beta-Ag<sub>2</sub>Te(010) surface (P2<sub>1</sub>/c, monoclinic), film 4.4 angstroms in thickness | GGA-PBEsol | average nearest-neighbour interatomic distance 2.705 angstrom | film thickness measured between the outermost atomic centers 3.217 angstrom | smallest interatomic separation 2.681 angstrom
β-Si3N4 (P63/m) | PW91 (remark: doubtful: it includes the strain energy of another functional's geometry) | ΔH<sub>f</sub> -1.05 eV/atom [experiment: formation enthalpy -828 kJ/mol (powder, 298.15 K, fluorine combustion calorimetry)]
LaSi2NbO8 (I-4m2), (100) surface, 6.9 Å film | GGA-PBEsol | EA 4.61 eV
LiIrGa<sub>2</sub> intermetallic (Fm-3m, cubic), (110)-oriented surface, film 8.5 angstroms in thickness | optB86b-vdW (remark: doubtful: it includes the strain energy of another functional's geometry) | surface energy 1.17 J m⁻²
Pt2Mo-type VNi2 (Immm) | r²SCAN | lattice constant a 2.503 angstrom | lattice constant b 3.531 angstrom | lattice constant c 7.537 angstrom [experiment: a = 2.559, b = 3.549, c = 7.641 Å (diffraction, on the paper's own axes)]
Ti2TaMo3 (Cmmm) | GGA-PBEsol | lattice constant a 3.176 angstrom | lattice constant b 4.592 angstrom | lattice constant c 12.96 angstrom | crystallographic density D<sub>x</sub> 9.920 g/cm^3 | average nearest-neighbour interatomic distance 2.666 angstrom | smallest interatomic separation 2.640 angstrom
PdTeSe(11-20) surface (P3m1, trigonal), film 5.9 angstroms in thickness | r²SCAN+rVV10 (remark: doubtful: it includes the strain energy of another functional's geometry) | surface energy 0.81 J m⁻²
TiTaGe<sub>2</sub>Si<sub>2</sub> (C2, monoclinic) | r²SCAN | ΔH<sub>f</sub> -0.37 eV/atom
PbSb2O6-type SrSb<sub>2</sub>O<sub>6</sub>(11-20) surface, film 10.7 angstroms in thickness | GGA-PBE | surface energy 1.09 J m⁻²
cubic Cs<sub>2</sub>ZrI<sub>6</sub>(111) surface, film 20.0 angstroms in thickness | DFT-LDA (remark: doubtful: it includes the strain energy of another functional's geometry) | surface energy 0.10 J m⁻²
TiGeSi (Fdd2), (100) surface, 6.1 Å film | GGA-PBEsol | surface energy 2.08 J m⁻²
wurtzite ZnTe (P63mc) | HSE06@PBE | calculated largest gap near E<sub>F</sub> 2.329 eV | calculated occupied-unoccupied gap 2.329 eV [experiment: ZnTe (P63mc): band gap 2.3 eV (nanostructure, micro-photoluminescence of single nanowires at room temperature)]
SiSn (Ama2, orthorhombic), neutral hydrogen at an interstitial site, 48-atom supercell | r²SCAN | largest host-atom relaxation distance 0.339 angstrom
molybdenum arsenide (Mo<sub>5</sub>As<sub>4</sub>) (I4/m, tetragonal), (110)-oriented surface, film 13.7 angstroms in thickness | GGA-PBE | workfunction 4.14 eV
alpha-SrSi<sub>2</sub>(001) surface, film 8.1 angstroms in thickness | r²SCAN (remark: doubtful) | workfunction 3.52 eV
WMoSe4 (Cm) | r²SCAN+D3(BJ) | average layer spacing d<sub>avg</sub> 6.507 angstrom